crystal  space group  method  volume [Å³/atom]  experiment
Fe2V4O13  P-1  r²SCAN+U  18.4  Fe2V4O13 (P21/c): volume = 14.63 Å³/atom (153 K, diffraction)
FeCl2  P42/nmc  r²SCAN+U+rVV10  24.4  FeCl2 (R-3m): volume = 21.91 Å³/atom (diffraction)